* CrMnZnAl$_9$ (No. 187): PBE volume 16 Å³ per atom
* cubic titanium carbide: r²SCAN volume 10 Å³ per atom [measured: volume = 10.13 Å³/atom (diffraction)]